TbMg2 Laves phase: theory against experiment

### Volume
| source | value | notes |
|---|---|---|
| lab | 26.26 Å³/atom | diffraction |
| DFT (PBE) | 26.1 Å³/atom | calculated |
| DFT (r2SCAN) | 25.98 Å³/atom | calculated |